{"compound": "rock-salt titanium nitride", "space_group": "No. 225", "method": "PBEsol", "near-Fermi-level density of states (DOS, window half-width ≈ 0.2 eV) [states/eV per atom]": 0.401, "avg. Fermi velocity vF [10⁵ m/s]": 7.366}
{"compound": "L10 FePd", "space_group": "P4/mmm", "method": "r2SCAN", "near-Fermi-level density of states (DOS, window half-width ≈ 0.2 eV) [states/eV per atom]": 0.615, "spin polarization P close to the Fermi level [%]": -59.61, "maximum local spin moment [μ_B]": 3.225, "experimental value": "ordered moment = 3.01 μB (for Fe, extrapolated from room temperature to 0 K, by neutron diffraction)"}
{"compound": "Pt6GeSi2", "space_group": "No. 157", "method": "PBEsol", "remark": "doubtful: the cell's symmetry or starting geometry may have kept it from a lower structure", "near-Fermi-level density of states (DOS, window half-width ≈ 0.2 eV) [states/eV per atom]": 0.183}
{"compound": "Al2Ta5C3", "space_group": "No. 166", "system": "external pressure of 8 GPa", "method": "r2SCAN", "near-Fermi-level density of states (DOS, window half-width ≈ 0.2 eV) [states/eV per atom]": 0.152}
{"compound": "AuZr", "space_group": "No. 221", "system": "constrained to the TiAu lattice", "method": "r2SCAN", "near-Fermi-level density of states (DOS, window half-width ≈ 0.2 eV) [states/eV per atom]": 1.049, "avg. Fermi velocity vF [10⁵ m/s]": 4.656}
{"compound": "VGe2Sb", "space_group": "R3m", "method": "PBEsol", "near-Fermi-level density of states (DOS, window half-width ≈ 0.2 eV) [states/eV per atom]": 0.748, "avg. Fermi velocity vF [10⁵ m/s]": 2.509}
{"compound": "Ni2Cu3", "space_group": "C2/m", "system": "-1% uniaxial strain along [100]", "method": "r2SCAN", "remark": "doubtful: the average over energy may be far from the value at the Fermi level itself, and can even change the other way", "near-Fermi-level density of states (DOS, window half-width ≈ 0.2 eV) [states/eV per atom]": 0.744}
{"compound": "NiFe2Co", "space_group": "No. 99", "method": "PBE", "near-Fermi-level density of states (DOS, window half-width ≈ 0.2 eV) [states/eV per atom]": 1.048, "avg. Fermi velocity vF [10⁵ m/s]": 2.607, "spin polarization P close to the Fermi level [%]": -58.59, "maximum local spin moment [μ_B]": 2.504, "directionally averaged bare plasma frequency [eV]": 5.747, "bare in-plane plasma frequency ωp,ab [eV]": 5.853}
{"compound": "InAgOTe", "space_group": "P3m1", "system": "on the lattice of YAgOTe", "method": "PBEsol", "near-Fermi-level density of states (DOS, window half-width ≈ 0.2 eV) [states/eV per atom]": 0.468, "avg. Fermi velocity vF [10⁵ m/s]": 4.113}
{"compound": "Pb", "space_group": "Fm-3m", "system": "at 1 GPa", "method": "PBEsol", "near-Fermi-level density of states (DOS, window half-width ≈ 0.2 eV) [states/eV per atom]": 0.485, "avg. Fermi velocity vF [10⁵ m/s]": 14.48, "directionally averaged bare plasma frequency [eV]": 9.641, "bulk resistivity × MFP, directional mean [10⁻¹⁶ Ω m²]": 7.846, "experimental value": "Pb (Fm-3m) at ambient pressure: plasma energy = 7.36 eV (from a Drude fit to permittivity)"}
{"compound": "Sn2CuAuAg4", "space_group": "No. 38", "system": "constrained to the Ni4AuCuSn2 lattice", "method": "r2SCAN", "near-Fermi-level density of states (DOS, window half-width ≈ 0.2 eV) [states/eV per atom]": 0.216}
{"compound": "InAu", "space_group": "No. 225", "method": "PBEsol", "near-Fermi-level density of states (DOS, window half-width ≈ 0.2 eV) [states/eV per atom]": 0.358}
{"compound": "tungsten pentoxide", "space_group": "No. 65", "system": "-0.5% isotropic strain within the (001) plane", "method": "rev-vdW-DF2", "near-Fermi-level density of states (DOS, window half-width ≈ 0.2 eV) [states/eV per atom]": 0.262, "E(ε) − E(0) [meV atom⁻¹]": 1.254, "mean in-plane normal stress in the tension-positive convention [GPa]": -2.678}
{"compound": "molybdenum borocarbide", "space_group": "No. 119", "system": "+2% isotropic strain within the (001) plane", "method": "PBEsol", "near-Fermi-level density of states (DOS, window half-width ≈ 0.2 eV) [states/eV per atom]": 0.473, "E(ε) − E(0) [meV atom⁻¹]": 11.58, "mean in-plane normal stress in the tension-positive convention [GPa]": 9.784}
{"compound": "ordered In0.5Ga0.5Bi", "space_group": "No. 115", "method": "LDA", "remark": "doubtful", "near-Fermi-level density of states (DOS, window half-width ≈ 0.2 eV) [states/eV per atom]": 0.116}
{"compound": "CuMgSrSb2", "space_group": "No. 156", "method": "PBE", "near-Fermi-level density of states (DOS, window half-width ≈ 0.2 eV) [states/eV per atom]": 0.466}
{"compound": "tantalum diselenide", "system": "sheet", "method": "PBE", "near-Fermi-level density of states (DOS, window half-width ≈ 0.2 eV) [states/eV per atom]": 0.809}
{"compound": "PbAgAs", "space_group": "No. 131", "method": "r2SCAN", "near-Fermi-level density of states (DOS, window half-width ≈ 0.2 eV) [states/eV per atom]": 0.226}
{"compound": "HgPbTe2", "space_group": "No. 166", "method": "r2SCAN", "near-Fermi-level density of states (DOS, window half-width ≈ 0.2 eV) [states/eV per atom]": 0.309, "avg. Fermi velocity vF [10⁵ m/s]": 6.139}
{"compound": "ScNbSb2Cl2", "space_group": "P-6m2", "method": "LDA", "near-Fermi-level density of states (DOS, window half-width ≈ 0.2 eV) [states/eV per atom]": 0.769}
{"compound": "HgIr4Mn2Ge", "space_group": "No. 166", "system": "-3% isotropic strain within the (0001) plane", "method": "r2SCAN", "near-Fermi-level density of states (DOS, window half-width ≈ 0.2 eV) [states/eV per atom]": 0.476, "spin polarization P close to the Fermi level [%]": 74.55, "maximum local spin moment [μ_B]": 3.624, "E(ε) − E(0) [meV atom⁻¹]": 34.19, "mean in-plane normal stress in the tension-positive convention [GPa]": -12.45}
{"compound": "MnGe2", "space_group": "I4/mcm", "method": "revTPSS", "near-Fermi-level density of states (DOS, window half-width ≈ 0.2 eV) [states/eV per atom]": 0.511, "spin polarization P close to the Fermi level [%]": -15.03, "maximum local spin moment [μ_B]": 1.743}
{"compound": "TiZrCr2N4", "space_group": "No. 25", "method": "PBE", "near-Fermi-level density of states (DOS, window half-width ≈ 0.2 eV) [states/eV per atom]": 0.266, "spin polarization P close to the Fermi level [%]": -47.44, "maximum local spin moment [μ_B]": 2.632}
{"compound": "trimolybdenum silicide", "space_group": "No. 223", "system": "constrained to the Cr3Si lattice", "method": "revPBE", "near-Fermi-level density of states (DOS, window half-width ≈ 0.2 eV) [states/eV per atom]": 0.355}